Calculated properties

r2SCAN+SOC gives Fr2SnCl4 in I4/mmm a V/N of 39.2 A^3/atom. HSE predicts that Al3Ga5P3As4Sb in Pm has a formation energy from the elements of -0.48 eV/atom. PBEsol+DMFT predicts that Ir2NiGa in P4/mmm has a largest lasting magnetic moment of any d shell in the paramagnetic regime of 0.164 μB, a maximum short-time (τ = 0) d-shell moment of 1.067 μB and a quasi-particle mass in units of the bare band mass of 1.233. rVV10 gives SnBi2Te4 in R-3m a formation energy from the elements of -0.25 eV/atom. Experimentally, it has a formation enthalpy of -170.5 kJ/mol (298 K, EMF). SG4 gives SiPtO4 in I41md a V/N of 9.4 A^3/atom. TASK gives Ra3SrSe4 in Cmmm (remark: doubtful) a hole effective mass (harmonic mean over directions) of 0.627 m0. r²SCAN gives LaLuNb2O8 in Cm (+1% biaxial strain in the (001) plane) a theoretical band gap E_g of 3.22 eV. OFR2 predicts that Zr7TiC2N2 in Imm2 has a V/N of 16.0 A^3/atom. HSE gives Mg3Mn2HgSe6 in P3m1 (lattice parameters set to Mg3Mn2HgS6 values) a largest on-site spin moment of 4.474 μB. PET-OMat-S (machine-learned potential) gives beta-tungsten monoboride in Cmcm (ε_[010] = -2.4%, uniaxial) an energy difference ΔE with respect to the unstrained lattice of 7.535 meV per atom and a uniaxial tensile stress (negative in compression) of -9.844 GPa. PET-MAD-S 1.6+D3(BJ) (machine-learned potential) gives CsRbCaThSe4 in P2/m a transverse wave speed c_T in a polycrystalline solid of 2.265 km/s and an elastic-constant Debye temperature T_D of 232.6 K. r²SCAN gives CrMnAl in I4mm a formation energy from the elements of -0.02 eV/atom. MACE-MPA-0 (machine-learned potential) gives CuSc2ZrO in P4/mmm a lowest Γ-point phonon frequency excluding acoustic modes (imaginary reported as negative) of 67.85 cm⁻¹. r²SCAN gives barium triselenide (BaSe3) in Pc (remark: doubtful: it relaxed to a cell whose proportions differ from the given one's by over 8%) an electron effective mass of 0.56 m0. WC predicts that MgAg2SnTe4 in I-42m (remark: doubtful: it includes the strain energy of another functional's geometry) has a formation energy from the elements of -0.24 eV/atom. r2SCAN+rVV10 predicts that CaFeO2 in C2/m has a V/N of 11.7 A^3/atom. As measured, CaFeO2 (P4/mmm) has a volume of 12.69 Å³/atom (diffraction). GGA-PBEsol predicts that MgAu2Sn in P4/mmm has a lowest Γ-point phonon frequency excluding acoustic modes (imaginary reported as negative) of 27.72 cm⁻¹. GGA-PBEsol predicts that Cs2Ni3Se4 in Fmmm has a lowest Γ-point phonon frequency excluding acoustic modes (imaginary reported as negative) of 49.55 cm⁻¹. HSE predicts that MoPtO4 in I41md (remark: doubtful) has a theoretical minimum direct band gap of 0.986 eV. DFT-LDA gives Y2AsN in P4/mmm (P = 2.5 GPa) (remark: without LO-TO splitting) an ω_max(Γ) of 312 cm⁻¹. optB88-vdW predicts that CuZn2GaTe4 in I-42m (+1.6% (100) biaxial strain) has a V/N of 29.1 A^3/atom. DFT-LDA predicts that TaFeIrZn in F-43m has a formation energy from the elements of -0.39 eV/atom. AM05 predicts that ordered ZnTe0.25Se0.75 in Pm-3m has a formation energy from the elements of -0.30 eV/atom. GGA-PBEsol gives cubic BaFeO3 (P = 3 GPa) a V/N of 11.5 A^3/atom. As measured, BaFeO3 (R3m) at ambient pressure has a volume of 13.08 Å³/atom (293 K, diffraction). PET-MAD-S 1.6 (machine-learned potential) gives IrPdCuGa in F-43m a V/N of 13.4 A^3/atom. r²SCAN predicts that ordered HgSe0.5Te0.5 in P3m1 (ε_[1-100] = +1.5%, uniaxial) has a V/N of 32.6 A^3/atom. WC gives MgLaAlPb2 in P3m1 a bulk modulus K of 51 GPa. GGA-PBEsol predicts that Mg6CdO7 in Immm (on the lattice of Mg6ZnO7) has a theoretical minimum direct band gap of 3.393 eV. HSE predicts that Au2HgSiSSe3 in Cm (on the lattice of Ag2HgSiSSe3) has a theoretical minimum direct band gap of 1.302 eV. AM05 predicts that Ag2In2Zr2TeSe5 in Pm (remark: doubtful: it includes the strain energy of another functional's geometry) has an alloy formation enthalpy from the P21/m parent compounds AgInZrTe3 and AgInZrSe3 of 20.92 meV per atom. GGA-PBEsol gives ZrAuAl2 in P4/mmm (lattice parameters set to ZrAuGa2 values) a ρ(300 K) of 15.3 micro-ohm cm. optB88-vdW gives KLuO2 in R-3m (remark: without LO-TO splitting) an ω_max(Γ) of 504 cm⁻¹.